Task: estimate the DFT (LDA) result for the (10-10) face of CsMgCl3 in P63/mmc (film 12.5 angstroms in thickness).
Answer: IP 6.28 eV

Q: What does DFT-PBEsol give for the (100) face of rutile TiO2 (film 9.2 angstroms in thickness)?
A: The IP is 7.70 eV.
Experiment gives TiO2 (P42/mnm) an ionisation energy of 8.2 eV ((110) face).